trigonal LiTlTiF6 (P312), under biaxial strain of +3% in the (0001) plane, other dimensions fixed by DD-r²SCANH → calculated band gap 7.73 eV
orthorhombic Ga2BPAs2 (Imm2), under biaxial strain of +3% in the (001) plane, other dimensions fixed by PBEsol → energy relative to the unstrained cell 18.94 meV/atom, mean in-plane stress, positive in tension 5.440 GPa
MoPt3S8 (C2/m) by LDA → density of states within about 0.4 eV of the Fermi level 0.323 states/eV per atom
tetragonal Rb3RhO4 (I4/mmm), -1% uniaxial strain parallel to [100] by r2SCAN → magnetic moment 0.25 μB per atom
orthorhombic MoTiSe4 (Cmmm) by PBEsol → volume 21.3 Å³ per atom
monoclinic Y3Co2Sn3 (C2/m) by PBEsol → density of states within about 0.2 eV of the Fermi level 0.658 states/eV per atom
orthorhombic Ga4Al3P2As5 (Imm2), at 2 GPa by PBEsol → volume 21.5 Å³ per atom
SrPdCuZn (R3m), on the lattice of SrNiCuZn by r2SCAN → density of states within about 0.2 eV of the Fermi level 0.357 states/eV per atom, mean Fermi velocity 6.866 10⁵ m/s
trigonal ZrVS4 (P-3m1) by rVV10 → density of states within about 0.2 eV of the Fermi level 0.353 states/eV per atom, spin polarisation near the Fermi level 89.78 %, largest spin moment on one atom 1.147 μB, magnetocrystalline anisotropy (positive for an easy axis) -0.008 meV/atom, magnetocrystalline anisotropy per volume (positive for an easy axis) -0.061 MJ/m³, orbital moment of the most magnetic element -0.015 μB
Ta3B4 (Immm), -0.75% uniaxial strain along [001] by PBEsol → volume 10.2 Å³ per atom; vs observed: unstrained Ta3B4 (Immm): volume 10.30 Å³/atom (diffraction)
monoclinic C7H4BrNS (P21), at 1.5 GPa by evGW0@r²SCAN → calculated smallest direct gap 4.525 eV
monoclinic Cd4GeSiO8 (P2/m), under biaxial strain of +2.4% in the (010) plane, other dimensions fixed by GW (G0W0 from PBE) → calculated smallest direct gap 1.313 eV
monoclinic TiMoNiAl5 (P2) by r2SCAN → calculated band gap 0.00 eV
rhombohedral NaHF2 (sodium hydrogen fluoride) (R-3m) by PBEsol → calculated band gap 6.85 eV
tetragonal Hf2AuAs4 (P-4m2) by HSE06 → calculated band gap 0.00 eV
monoclinic VCrB2 (Cm) by r2SCAN → volume 8.6 Å³ per atom